Computed values

Q: What does r2SCAN+rVV10 give for NiPtS2 (space group P2/m)?
A: The volume per atom is 15.7 A^3/atom.

Q: What does r2SCAN+rVV10 give for monoclinic Bi14Fe12MoO42 (space group C2)?
A: The energy gain of noncollinear order over the lowest collinear state is 0.0 meV per magnetic atom, the energy gain of noncollinear order at fixed geometry is 0.0 meV per magnetic atom, the E(lowest coplanar or collinear) − E(noncoplanar) is 0.0 meV per magnetic atom, the energy gain of the lowest magnetic state found (collinear or noncollinear) over the trial's own order is 0.0 meV per magnetic atom, the net moment per magnetic atom from an unconstrained noncollinear calculation is 0.00 μB and the μ₀M (noncollinearity allowed) is 0.00 T.

As measured, MnO (Fm-3m) has a volume of 10.97 Å³/atom (diffraction).
Task: estimate the r2SCAN+U result for orthorhombic MnO (space group Pca2_1).
Answer: volume per atom 13.6 A^3/atom

Q: What does r2SCAN+D4 give for the (01-11) surface of Ti2V (space group P-3m1)?
A: The E_surf is 2.10 J m-2.

Task: estimate the DFT-r2SCAN result for orthorhombic Hf3WN6 (space group Pna2_1).
Answer: volume per atom 13.0 A^3/atom

Q: What does DFT-r2SCAN give for tetragonal CrNb12O8 (space group P4/mmm)?
A: The formation energy from the elements is -1.58 eV/atom.

Task: estimate the r2SCAN+U result for monoclinic Zn2Ni2O5 (space group Pc) (remark: the magnetic order is undecided).
Answer: magnetization M 0.22 Bohr magnetons per atom

Q: What does DFT-r2SCAN give for cubic Sr2AlAsO6 (space group Fm-3m)?
A: The formation energy from the elements is -2.69 eV/atom.

Task: estimate the r2SCAN+U+rVV10 result for rhombohedral Co2B6O9F3(NO3) (space group R3).
Answer: shear modulus μ 32 GPa and tensile modulus 84 GPa

Q: What does DFT-r2SCAN give for NbMn6Al6Si8 (space group I4mm)?
A: The volume per atom is 12.4 A^3/atom.

Q: What does DFT-HSE06 give for monoclinic Pt8ReO4(PO4)(SO4)6 (space group P2)?
A: The calculated bandgap is 1.49 eV.

Q: What does r2SCAN+rVV10 give for monoclinic MoNi3As3 (space group C2/m)?
A: The crystallographic density D_x is 8.45 g cm⁻³, the ΔE vs. competing phases is 104 meV per atom, the cohesive energy E_c is 4.49 eV/atom and the total DOS at the Fermi energy is 0.53 per eV per atom.

Task: estimate the DFT-r2SCAN result for rhombohedral Zn2N (space group R-3m).
Answer: formation energy from the elements 0.08 eV/atom

Q: What does DFT-r2SCAN give for Mg3MoN4 (space group Fmm2)?
A: The crystallographic density D_x is 4.46 g cm⁻³, the ΔE vs. competing phases is 130 meV per atom and the cohesive energy E_c is 4.61 eV/atom.

Task: estimate the DD-r2SCANH with spin-orbit coupling result for monoclinic Sr2PbTiO6 (space group P2_1/c).
Answer: bandgap difference (lowest direct − fundamental, DD-r2SCANH) 0.22 eV

Task: estimate the DFT-r2SCAN result for trigonal Fe4In2O9 (space group P-3c1).
Answer: formation energy from the elements -1.67 eV/atom

Task: estimate the r2SCAN+U result for tetragonal BeMn3O4 (space group I-42m).
Answer: bulk modulus B_0 140 GPa

Q: What does r2SCAN+U give for monoclinic Li9Al13Cr6O30 (space group P2/m)?
A: The bulk modulus B_0 is 160 GPa.

Task: estimate the r2SCAN+rVV10 result for Mg2Cd3S5 (space group C2/m).
Answer: magnetization M 0.00 Bohr magnetons per atom

Task: estimate the r2SCAN+rVV10 result for LaMgGaTe4 (space group Ama2).
Answer: magnetization M 0.00 Bohr magnetons per atom

Q: What does DFT-r2SCAN give for tetragonal YMo2Mn (space group P4/nmm)?
A: The highest magnetic moment on any atom is 3.28 μB, the magnetisation μ_0M is 0.26 T and the absolute spin polarisation at the Fermi level is 21 %.

Q: What does r2SCAN+rVV10 give for trigonal Ni3GeS5 (space group P-3m1)?
A: The crystallographic density D_x is 4.63 g cm⁻³, the ΔE vs. competing phases is 24 meV per atom and the cohesive energy E_c is 4.25 eV/atom.

Q: What does r2SCAN+rVV10 give for orthorhombic LaBiSnS5 (space group Pnma)?
A: The calculated smallest direct gap is 0.35 eV.

Task: estimate the DFT-HSE06 result for tetragonal FeAlTeO6 (space group P-42_1m).
Answer: calculated smallest direct gap 3.45 eV

Q: What does a test of r2SCAN's magnetic order (no splitting calculated) give for orthorhombic CrThS3 (space group Pnma)?
A: The HSE06 mean altermagnetic band splitting is 0.000 eV.

Task: estimate the r2SCAN+U result for hexagonal Cu5MnSc6O13 (space group P-6m2).
Answer: formation energy from the elements -2.73 eV/atom

Q: What does DFT-r2SCAN give for tetragonal LaCdBiO (space group P4/nmm)?
A: The formation energy from the elements is -1.82 eV/atom.

Q: What does r2SCAN+rVV10 give for monoclinic AgGaNb2S5 (space group C2)?
A: The crystallographic density D_x is 4.67 g cm⁻³, the ΔE vs. competing phases is 105 meV per atom and the cohesive energy E_c is 4.83 eV/atom.

Task: estimate the DFT-r2SCAN result for monoclinic Hg3Cd4Te6I2(310) surface (space group Cm).
Answer: E_surf 0.16 J m-2

Q: What does DFT-r2SCAN give for KSr9Ti6V4N20 (space group P1)?
A: The highest magnetic moment on any atom is 0.59 μB, the magnetisation μ_0M is 0.02 T and the magnetic energy difference ΔE = E_other − E_FM (lowest-energy other order) is -67 meV per magnetic atom.

In experiments on Fe5Si3 (P63/mcm), the density is 6.46 g/cm³ (Mn5Si3 type).
Task: estimate the DFT-r2SCAN result for hexagonal Fe5Si3 (space group P6_3/mcm).
Answer: crystallographic density D_x 6.61 g cm⁻³, ΔE vs. competing phases 6 meV per atom, cohesive energy E_c 4.91 eV/atom and total DOS at the Fermi energy 0.55 per eV per atom

Q: What does DFT-r2SCAN give for monoclinic ordered Rb0.75K0.25BF4(211) surface (space group Pm)?
A: The E_surf is 0.19 J m-2.